Simulation summary

Q: What does r²SCAN+D3(BJ) give for NbTa$_2$Si$_2$ in No. 127?
A: The mean atomic volume is 15.5 Å³ per atom.

Q: What does r²SCAN+SOC give for BeHgCd$_2$S$_4$ in No. 25?
A: The mean atomic volume is 22.2 Å³ per atom.

Q: What does PET-OMAD-S (machine-learned potential) give for NbYO$_4$ in No. 13 (at 2.5 GPa)?
A: The mean atomic volume is 11.8 Å³ per atom.
Experiment gives NbYO4 (C2/c) at ambient pressure a volume of 12.36 Å³/atom (diffraction).

Task: estimate the r²SCAN+rVV10 result for H$_6$O$_2$ICl in No. 160.
Answer: mean atomic volume 13.3 Å³ per atom

Q: What does r²SCAN+D3(BJ) give for Zr$_4$S$_2$Se$_5$Te in No. 156?
A: The mean atomic volume is 25.4 Å³ per atom.

Q: What does r2SCAN meta-GGA give for BiIrLaO$_6$ in No. 149?
A: The mean atomic volume is 14.7 Å³ per atom.

Q: What does r2SCAN meta-GGA give for AlB2-type ZrB$_2$?
A: The mean atomic volume is 10.3 Å³ per atom.
In experiments on it, the volume is 10.18 Å³/atom (diffraction).

Task: estimate the PBEsol+U result for Zn$_2$CdBeS$_4$ in No. 160.
Answer: mean atomic volume 18.8 Å³ per atom

Task: estimate the r2SCAN meta-GGA result for Mg6RhAg in I4/mmm.
Answer: mean atomic volume 19.2 Å³ per atom

Task: estimate the PET-OMat-S (machine-learned potential) result for Ga$_2$PbTe$_4$ in No. 66.
Answer: mean atomic volume 33.3 Å³ per atom

Task: estimate the r²SCAN+rVV10 result for Pb$_7$Pd$_5$ in No. 107.
Answer: mean atomic volume 22.8 Å³ per atom

Q: What does HSE06 hybrid DFT give for In$_2$AuCuTe$_4$ in No. 82?
A: The mean atomic volume is 31.9 Å³ per atom.

Q: What does DFT-LDA give for Cu3SeS in R3?
A: The mean atomic volume is 14.9 Å³ per atom.

Q: What does CHGNet 0.3.0 (machine-learned potential) give for CaF2-type CoSi$_2$?
A: The mean atomic volume is 12.9 Å³ per atom.
In experiments on it, the volume is 12.87 Å³/atom (diffraction).

Q: What does PBEsol+D3 give for Hg$_3$CdTe$_4$ in No. 38?
A: The mean atomic volume is 32.7 Å³ per atom.

Q: What does PET-OMat-S (machine-learned potential) give for WCrMo$_8$ in No. 2?
A: The mean atomic volume is 15.5 Å³ per atom.

Task: estimate the r2SCAN meta-GGA result for SnAlLa in No. 187.
Answer: mean atomic volume 26.8 Å³ per atom

Task: estimate the r2SCAN meta-GGA result for In2ZnGeN4 in Pm.
Answer: mean atomic volume 13.6 Å³ per atom

Task: estimate the rVV10 result for NbTe$_2$Br$_2$ in No. 2 (+3% biaxial strain in the (001) plane).
Answer: mean atomic volume 31.1 Å³ per atom

Q: What does mBEEF give for Ti2Nb3N5 in P-6m2 (remark: doubtful)?
A: The mean atomic volume is 10.4 Å³ per atom.

Task: estimate the HSE06 hybrid DFT result for Cd$_4$Ca$_4$Si$_3$Ge in No. 107.
Answer: mean atomic volume 23.6 Å³ per atom

Q: What does rMS-RPBEl give for Al$_2$TlIn$_2$Sb$_5$ in No. 44 (at 1.5 GPa)?
A: The mean atomic volume is 32.6 Å³ per atom.

Q: What does GFN1-xTB (tight binding) give for Ge3Si in P3m1 (+2% biaxial strain in the (0001) plane)?
A: The mean atomic volume is 24.4 Å³ per atom.

Task: estimate the r2SCAN meta-GGA result for AlB$_4$N$_5$ in No. 82 (+3% biaxial strain in the (001) plane).
Answer: mean atomic volume 7.0 Å³ per atom